Simulation summary

| Compound | Symmetry | Case | Functional | Result | experiment |
|---|---|---|---|---|---|
| Li<sub>5</sub>Nb<sub>3</sub>O<sub>6</sub>F<sub>2</sub> | Cm | no spin | r2SCAN | formation energy per atom -2.67 eV atom⁻¹ | - |
| TaIrGe | F-43m | - | PBE | formation energy per atom -0.59 eV atom⁻¹ | - |
| orthorhombic Ba<sub>2</sub>SiO<sub>4</sub> | Pnma | - | r2SCAN | atomic volume 16.0 A^3/atom | volume = 15.84 Å³/atom (diffraction) |
| RbKGeF6 | P63mc | - | HSEsol | theoretical lowest direct bandgap 8.84 eV; calculated density 3.74 g/cm^3; formation energy with respect to competing phases 0 meV per atom | - |
| BiAu<sub>3</sub>S<sub>3</sub> | R3c | - | HSE06 | theoretical lowest direct bandgap 2.14 eV | - |
| Na<sub>2</sub>NiO<sub>2</sub> | Immm | - | PBE | calculated density 3.59 g/cm^3; cohesion energy 3.82 eV atom⁻¹ | - |
| La2NiBi4 | P-4m2 | - | r2SCAN+rVV10 | formation energy per atom -0.75 eV atom⁻¹ | - |
| CoSeBr | Pmmn | - | r2SCAN+rVV10 | formation energy per atom -0.40 eV atom⁻¹ | - |
| MnGe<sub>3</sub>O<sub>7</sub> | R-3 | - | r2SCAN+U+rVV10 | atomic volume 10.9 A^3/atom | - |
| YMg<sub>2</sub>Ga | Cmcm | - | r2SCAN | formation energy per atom -0.32 eV atom⁻¹ | - |
| ZrNbF<sub>6</sub> | Fm-3m | - | PBE | magnetization M 0.00 μB per atom | - |
| Ba2GdMoO6 | C2/m | - | a test of r2SCAN+U's magnetic order (no splitting calculated) | average altermagnetic spin splitting (HSE06) 0.000 eV | - |
| LiLaTi2O6 | R32 | - | r2SCAN | formation energy per atom -3.29 eV atom⁻¹ | - |
| TiBr<sub>2</sub> | P-3m1 | - | r2SCAN+U+rVV10 | magnetization M 0.00 μB per atom | - |
| Be<sub>2</sub>CoCrO<sub>4</sub> | R-3m | - | r2SCAN+U | largest site-resolved magnetic moment 2.37 μB; net magnetization 0.00 T; energy of the lowest non-ferromagnetic order relative to the ferromagnetic state -45 meV per magnetic atom | - |
| KCuTe | P6<sub>3</sub>/mmc | - | HSE06 with spin-orbit coupling | theoretical band gap 1.56 eV | - |
| NaBeBO3 | P-1 | - | HSE06 | theoretical lowest direct bandgap 6.72 eV | - |
| K<sub>2</sub>CuIO<sub>6</sub> | Fm-3m | - | r2SCAN | magnetization M 0.20 μB per atom | - |
| Cs2HgFeF6 | Fm-3m | - | r2SCAN+U | calculated density 5.68 g/cm^3; formation energy with respect to competing phases 87 meV per atom | - |
| Cu2Mn3F10 | P-1 | - | r2SCAN+U | formation energy per atom -2.47 eV atom⁻¹ | - |
| Tl<sub>2</sub>NiCoCl<sub>6</sub> | Pmc2<sub>1</sub> | - | r2SCAN+U+rVV10 | atomic volume 23.6 A^3/atom | - |
| W2MnB2 | P4/mbm | - | r2SCAN | calculated density 13.91 g/cm^3; formation energy with respect to competing phases -55 meV per atom; cohesion energy 6.74 eV atom⁻¹; total density of states (TDOS) at E<sub>F</sub> 0.33 per eV per atom | - |
| LiNiMn3F12 | Fdd2 | - | r2SCAN+U | formation energy per atom -2.70 eV atom⁻¹ | - |
| NaAgS | P4<sub>2</sub>22 | - | r2SCAN | formation energy per atom -0.74 eV atom⁻¹ | - |
| KLi2(OH)3 | Ama2 | - | r2SCAN+rVV10 | formation energy per atom -1.62 eV atom⁻¹ | - |
| BaCrO<sub>4</sub> | I4<sub>1</sub>/amd | - | r2SCAN+U | magnetization M 0.00 μB per atom | - |
| ordered In<sub>0.4</sub>Al<sub>0.6</sub>P | I-4m2 | - | r2SCAN+rVV10 | atomic volume 22.3 A^3/atom | - |
| LiSrLa<sub>3</sub>MnO<sub>8</sub> | Amm2 | - | r2SCAN+U | theoretical band gap 2.44 eV | - |
| ErAlN<sub>2</sub> | R-3m | - | r2SCAN | calculated density 8.30 g/cm^3; formation energy with respect to competing phases 317 meV per atom | - |
| HgNiMnO<sub>4</sub> | Imma | - | PBE | atomic volume 11.8 A^3/atom | - |
| CaLaAlO<sub>4</sub> | I4mm | - | r2SCAN | formation energy per atom -3.47 eV atom⁻¹ | - |
| KAg<sub>3</sub>ZrTe<sub>4</sub> | P-43m | - | r2SCAN+rVV10 | formation energy per atom -0.56 eV atom⁻¹ | - |